Compound; Symmetry; System; measured; Theory; Remark; Result
Mg2Ti3O8; C2/m; -; -; PBE; -; "cell length a 10.41 Å; lattice parameter b 5.972 Å; c 4.975 Å; density 3.671 g/cm³; mean nearest-neighbour distance 1.967 Å; β (conventional cell) 110.5 degrees"
InGa4AlN6; P3; -; -; PBEsol+D3(BJ); doubtful: it includes the strain energy of another functional's geometry; ΔE_mix vs. P31m Ga₅AlN₆ and P31m In₅AlN₆ 1.232 meV atom⁻¹
CdZn2O3; Cmc21; neutral O vacancy (site 2 of 3), 24-atom cell, from the pure elements; -; MACE-MPA-0+D3(BJ) (machine-learned potential); -; E_f 3.51 eV
CrTi5ZrN7; I4mm; -; -; PBEsol; -; "mean density of states in a window of roughly ±0.4 eV centred on E_F 0.416 states/eV per atom; spin polarisation near the Fermi level 1.57 %; highest spin magnetic moment among all atomic sites 1.888 μ_B"
tetragonal K₂HgO₂; I4/mmm; Sb_Hg defect, substitution level 1/5; -; PBEsol; -; "net μ_spin per cell 1 μ_B; highest spin magnetic moment among all atomic sites 0.179 μ_B"
GaAlN2; -; (11-20) film, about 8 Å thick, with In for the outermost Ga; -; r2SCAN; -; conduction band minimum below the vacuum level 3.74 eV
BiSbSe3; -; P substituting for Se (next to 3 Sb) in a sheet, 1 in 21; -; PBEsol; doubtful; work function 5.50 eV
trigonal ordered Ge₀.₇₅Sn₀.₂₅; P3̄m1; (101̄0) facet, 7.2 Å film with H-terminated surfaces; -; PBE+D3(BJ); -; conduction band minimum below the vacuum level 3.85 eV
rhombohedral BiSbTe₃; R3m; -; -; HSE06; -; theoretical bandgap 0.32 eV
trigonal Rb₂PdC₂; P3̄m1; -; volume = 26.30 Å³/atom (diffraction); PET-OMat-S (machine-learned potential); -; mean atomic volume 27.4 Å³ per atom
monoclinic Hf₂ZrSe₆; C2/m; 2D sheet, 2L; -; PBE+D3(BJ); -; ionization potential 5.45 eV
tetragonal Ca₃BN₃; P4/mmm; (110) facet, thickness t = 7.6 Å; -; optB88-vdW; -; ionization potential 2.78 eV
monoclinic ordered Sn₀.₄Ge₀.₆; Cm; -; -; PBE+D3; -; mean density of states in a window of roughly ±0.4 eV centred on E_F 0.071 states/eV per atom
thortveitite-type In2Ge2O7; C2/m; (110) surface, 10.6 Å film; -; PBE; -; ionization potential 7.38 eV
orthorhombic ScVSi₂; Pmn2₁; (100) facet, thickness t = 7.2 Å; -; PBE; -; "mean nearest-neighbour distance 2.483 Å; film thickness t from the outermost nuclear positions 5.734 Å; closest atom–atom distance 2.398 Å"
tetragonal TaNiAl₂; I4̄m2; -; -; LDA; -; "cell length a 3.750 Å; c 8.001 Å; density 8.666 g/cm³; mean nearest-neighbour distance 2.652 Å; closest atom–atom distance 2.652 Å"